DFT results

When orthorhombic GeSi2C3 (Cmc21) is calculated with DFT-r2SCAN, the V/N is 10.8 Å3/atom.
We ran DFT-r2SCAN on chalcopyrite AgGaS2 (I-42d) and found that its V/N is 21.5 Å3/atom. Experimentally, AgGaS2 (I-42d) has a volume of 21.15 Å³/atom (diffraction).
We ran DFT-HSE06 on cubic Cs2LiBiBr6 (Fm-3m) and found that its calculated band-gap energy is 3.69 eV.
We ran r2SCAN+rVV10 on tetragonal YCuOSe (P4/nmm) and found that its V/N is 16.1 Å3/atom.
We ran DFT-HSE06 on tetragonal Li4TeO5 (I4/m) and found that its V/N is 9.4 Å3/atom. As measured, Li4TeO5 (P-1) has a volume of 9.12 Å³/atom (diffraction).
We ran r2SCAN+rVV10 on monoclinic Rb2BiCl3F2 (P21/m) and found that its enthalpy of formation is -2.21 eV per atom.
When Cd2SeBr2 (P-3m1) is calculated with HSE06+D3, the V/N is 25.6 Å3/atom.
We ran r2SCAN+rVV10 on cubic Cs2AuScI6 (Fm-3m) and found that its magnetization M is 0.00 μB per atom.
When hexagonal Mg2ZnBN3 (P-6m2) is calculated with r2SCAN+rVV10, the density ρ is 3.30 g/cm^3, the energy above the convex hull of competing phases is -11 meV/atom and the cohesive energy per atom is 4.60 eV per atom.
We ran DFT-r2SCAN on monoclinic Li2TlLuO4 (P21/m) and found that its ε_s is 15.4.
We ran r2SCAN+rVV10, harmonic on La3Au3Sb4 (I-43d) and found that its highest r2SCAN phonon frequency is 156 cm^-1, its phonon ω_min (r2SCAN, negative if imaginary, else 0) is 0 cm^-1, its lowest zone-center optical phonon frequency from r2SCAN (imaginary modes shown as negative) is 51 cm^-1, its antimony phonon band centre ω_av (r2SCAN) is 115 cm^-1, its 1D u_rms(Sb) at 0 K (r2SCAN) is 0.0367 Å and its antimony mean force constant ⟨F⟩ calculated with r2SCAN is 101 N/m.
When rhombohedral Li3SbS3 (R3m) is calculated with r2SCAN with spin-orbit coupling, the CBM spin splitting (r2SCAN) is 156 meV, the r2SCAN spin splitting at the valence band maximum is 24 meV and the ΔE_valley (VBM, r2SCAN) is 24 meV.